BaWON$_{2}$ (P3$_{1}$, #144) by HSE → theoretical E$_{g}$ (direct) 2.59 eV
α-MnAs by GGA-PBE → cell volume per atom 16 Å³/atom [experimental value: MnAs (Pnma): volume 16.73 Å³/atom (diffraction)]